DFT results

When TcRbCl₆ in R3̄m is calculated with r2SCAN+rVV10, the colour CIELAB (L*) is 52, the colour CIELAB (a*) is -2, the colour CIELAB (b*) is 4 and the colour CIELAB (C*) is 4.

We ran r2SCAN meta-GGA on Zn₃MnSc₂ in P6₃/mmc and found that its electrons per atom (filled shells, Sc 3d) is 2.1, its band centre from the Fermi level (filled shells, Sc 3d) is -1.42 eV, its electrons per atom (filled shells, Mn 3d) is 5.7, its band centre from the Fermi level (filled shells, Mn 3d) is -2.91 eV, its electrons per atom (filled shells, Zn 3d) is 9.9 and its band centre from the Fermi level (filled shells, Zn 3d) is -7.31 eV.

When NpPbTlBr₆ in P3̄1c is calculated with r2SCAN+U, the electrons per atom (filled shells, Tl 6s) is 2.0, the band centre from the valence band top (filled shells, Tl 6s) is -4.18 eV, the electrons per atom (filled shells, Tl 6p) is 0.7, the electrons per atom (filled shells, Pb 6s) is 2.0, the band centre from the valence band top (filled shells, Pb 6s) is -7.11 eV and the electrons per atom (filled shells, Pb 6p) is 1.3.

We ran r2SCAN + SOC on ThRb₂O₃ in C2/m and found that its valence spin splitting is 0.00 meV, its valence spin splitting coefficient α is 0.00 eV Å, its conduction spin splitting is 0.00 meV and its conduction spin splitting coefficient α is 0.00 eV Å.

We ran r2SCAN shifted to the HSE06 gap + SOC on Bi₃BS₆ in Cmc2₁ and found that its calculated onset above band gap is 0.03 eV, its onset of direct absorption at 10 per μm is 1.82 eV, its direct absorption at 589 nm is 25 per μm and its efficiency of an ideal solar cell 0.5 μm thick by direct absorption is 30.2 %.

When Sn₄PtPdSr₂ in Amm2 is calculated with r2SCAN meta-GGA, the states at Fermi level with spin-orbit coupling is 0.32 per eV per atom.

We ran r2SCAN shifted to the HSE06 gap on brizziite (NaSbO₃) and found that its refractive index at 589 nm (across c) is 1.80 and its refractive index at 589 nm (along c) is 1.74. When NaSbO3 (R-3) is measured, the refractive index is 1.84 (brizziite, at 589 nm, in the basal plane) and the refractive index is 1.631 (at 589 nm, along c, mineralogical optics in white light).

We ran HSE06 hybrid DFT on Au3Ga2Te4 in C2/c and found that its calculated band gap is 0.00 eV.